At the hybrid DFT (HSE06) level, a thin film exposing the (010) face of PtPd4Bi (film thickness ~8 Å, plane indexed on the ordered lattice, Zn replacing the outermost Pd atoms) (remark: doubtful) shows a work function of 3.99 eV.
At the rVV10 level, a nanosheet of TaMoS3Te (P2/m) (N = 2 layers) shows a work function of 5.83 eV.
At the hybrid DFT (HSE06) level, the (110) surface of IrIn2 (Fm-3m) (8.9 Å film) shows a work function of 4.29 eV.
At the hybrid DFT (HSE06) level, a (11-20) slab of PtAu3 (R-3m) (4.3 Å slab) shows a work function of 4.88 eV.
According to DFT (PBEsol), a (001) slab of ScHfNi (Pnma) (15.3 Å slab) has a work function of 3.15 eV.
According to rMS-RPBEl, a (100) slab of SrInN (P4/nmm) (9.6 Å slab) has a work function of 2.77 eV.
According to WC, a (001) film of Pb8Te (about 10 Å thick) has a work function of 3.84 eV.
According to DFT (PBEsol), the (100) surface of SrMgZnGe2 (I-4m2) (4.4 Å film) has a work function of 3.09 eV.
Experiment gives the (0001) surface of Co (P63/mmc) a work function of 5.1 eV (hcp, (0001) face, 300 K, photoemission). At the PBEsol+SOC level, a (0001) slab of hcp cobalt metal (6.0 Å slab) shows a work function of 5.14 eV.
According to hybrid DFT (HSE06), a (11-20) slab of LaHfGe3 (P63/mmc) (12.8 Å slab) has a work function of 4.15 eV.
At the hybrid DFT (HSE06) level, a (11-20) film of IrRhNi2Al4 (about 8 Å thick ({110} on the underlying cubic axes)) shows a work function of 4.94 eV.
According to DFT (r2SCAN), the (10-10) surface of CuIn (P6/mmm) (10.7 Å film) has a work function of 4.40 eV.